- VZr2HfN4 (#25): r2SCAN meta-GGA (remark: doubtful: it includes the strain energy of another functional's geometry) E_form -1.8 eV per atom
- cubic TiBaO3: GGA-PBE E_form -3.1 eV per atom [expt.: TiBaO3 (α): formation enthalpy -3.424 eV/atom (298 K)]
- GaIn3Te4 (#121): PET-MAD-S 1.6 (machine-learned potential) (remark: without LO-TO splitting) top zone-centre optical mode 207 cm-1
- VTaN (#129): r2SCAN meta-GGA near-Fermi-level density of states (DOS, window half-width ≈ 0.2 eV) 0.460 states/eV per atom
- Mn2SiMoO7 (Cm): MACE-MPA-0 (machine-learned potential) B_0 99 GPa
- AlInSeTe (#156), (0001)-plane biaxial strain: +0.8%: rev-vdW-DF2 average volume per atom 31 Å³ per atom
- Mo4S5Se3 (#6), Pm site ordering, fraction of unlike pairs = 35%: SevenNet-l3i5+D3(BJ) (machine-learned potential) relative energy vs. the Pm ordering with 50% heteroatomic pairs -3.693 meV/atom
- NaAuF4 (I4/mcm): PET-MAD-S 1.6 (machine-learned potential) average volume per atom 14 Å³ per atom [expt.: volume 13.90 Å³/atom (diffraction)]
- Ni6WTa (#187): PET-OMat-S (machine-learned potential) Voigt–Reuss–Hill shear modulus 93.62 GPa, Young's modulus (Voigt–Reuss–Hill average) 248.0 GPa, C11 388.2 GPa, C12 190.8 GPa, C13 143.7 GPa, C33 390.1 GPa
- TlInCo4 (#187): PET-OMat-S (machine-learned potential) (remark: without LO-TO splitting) top zone-centre optical mode 239 cm-1
- Sn2GeSi (#6): MACE-MPA-0 (machine-learned potential) B_0 52 GPa
- Ba3Ca3InBiO2 (P-4m2): revPBE+D3(BJ) (remark: doubtful) near-Fermi-level density of states (DOS, window half-width ≈ 0.2 eV) 0.207 states/eV per atom
- InSc2YN4 (#10): GGA-PBEsol average volume per atom 12 Å³ per atom
- AlScGaInO6 (#8), (001)-plane biaxial strain: +2.4%: r2SCAN meta-GGA directionally averaged hole effective mass (harmonic mean) 2.703 m₀
- HfNbSTe3 (#156): rev-vdW-DF2 average volume per atom 26 Å³ per atom
- alpha-PbO2-type SnO2, under uniaxial strain of -2.25% in the [100] direction, other dimensions fixed: GGA-PBEsol (remark: without LO-TO splitting) top zone-centre optical mode 738 cm-1 [expt.: unstrained SnO2 (P42/mnm): highest zone-centre phonon 781 cm⁻¹ (Raman)]
- Na2H2OSe (Pm), at 12 GPa: PBE+D3(BJ) directionally averaged hole effective mass (harmonic mean) 0.694 m₀
- 10H-SiC (P3m1), +3.6% uniaxial strain along [1-100], other dimensions held: GFN1-xTB (tight binding) strain energy per atom 17.37 meV/atom, uniaxial stress (tension positive) 13.36 GPa
- CdMgB4C4 (#10): GGA-PBE lattice constant a 4.671 Å, b lattice parameter 2.779 Å, c 7.910 Å, density ρ 3.687 g/cm³, average nearest-neighbour interatomic distance 1.754 Å, lattice parameter β (conventional cell) 91.02 deg
- Cd2BiPTe6 (P31m): MS2 near-Fermi-level density of states (DOS, window half-width ≈ 0.2 eV) 0.429 states/eV per atom
- TiGeO4 (#30): GGA-PBE static dielectric constant 28
- Ni2FeCr (#47), (001)-plane biaxial strain: -1.6%: MEAM (force field) strain energy per atom 5.378 meV/atom, mean in-plane stress σ_∥ (positive = tensile) -4.735 GPa
- Mo5HfCN5 (#156), (0001)-plane biaxial strain: -1.5%: PET-MAD-S 1.6 (machine-learned potential) strain energy per atom 6.851 meV/atom, mean in-plane stress σ_∥ (positive = tensile) -7.220 GPa
- spinel Ti2LiO4: GGA-PBEsol near-Fermi-level density of states (DOS, window half-width ≈ 0.4 eV) 0.336 states/eV per atom
- IrSeTe (#31): PET-MAD-S 1.6 (machine-learned potential) (remark: without LO-TO splitting) top zone-centre optical mode 224 cm-1
- GaIn2N3 (#119): GGA-PBEsol Voigt–Reuss–Hill shear modulus 64.95 GPa, Young's modulus (Voigt–Reuss–Hill average) 170.2 GPa, C11 257.2 GPa, C12 62.54 GPa, C13 125.0 GPa, C33 202.8 GPa
- V3MnAg2O10 (#6): PBE+U magnetic moment 0.2 μ_B/atom
- SnGeSb4S8 (R-3m): rVV10 average volume per atom 25 Å³ per atom
- BiSbO4 (#65): DFT-LDA directionally averaged hole effective mass (harmonic mean) 0.685 m₀
- LaBiAl2O6 (P42/mcm), at 4 GPa: r2SCAN meta-GGA calculated energy band gap 3.4 eV
- GeBi2Se2Te2 (Imm2): GGA-PBEsol average volume per atom 30 Å³ per atom
- cubic perovskite NiKF3, (001)-plane biaxial strain: +1.6%: GGA-PBEsol (remark: doubtful; without LO-TO splitting) top zone-centre optical mode 492 cm-1 [expt.: unstrained NiKF3 (Pm-3m): highest zone-centre phonon 447.5 cm⁻¹ (infrared reflectivity fit)]